alpha-InCuSe$_2$, Zn-for-In substitution, 1 in every 8 substituted
functional: SevenNet-0 (machine-learned potential)
substitution energy: -0.09 eV

orthorhombic NiGe (001) surface, slab thickness = 11.7 Å
functional: GGA-PBEsol
work function: 4.34 eV

Sb$_2$SeTe$_2$ [R3m]
functional: HSE06@PBE
calculated widest gap near the Fermi level: 0.228 eV
calculated gap between filled and empty levels: 0.228 eV
measured: Sb2SeTe2 (alloy, R-3m): band gap 0.42 eV (98 K, FTIR)

AlGa$_2$P$_2$As (11-20) surface [P3m1], slab thickness = 5.9 Å
functional: HSE06@PBE
ionization energy: 5.81 eV

Pd$_3$PtSi$_2$Ge$_2$ [Cmc2$_1$]
functional: LAK
remark: doubtful: it includes the strain energy of another functional's geometry
energy of formation: -0.34 eV/atom

Nb3TiO8 [Cmmm], (010) surface, 3.5 Å film
functional: GGA-PBE
surface energy: 1.01 J/m2

fluorite-type CoSi$_2$ [Fm-3m], neutral Co interstitial, cell size N$_{atoms}$ = 24
functional: GGA-PBE
density of states within about 0.4 eV of the Fermi level: 0.345 states/eV per atom

VTiC$_2$ (10-10) surface [R-3m], slab thickness = 4.3 Å
functional: GGA-PBE
density of states within about 0.2 eV of the Fermi level: 0.643 states/eV per atom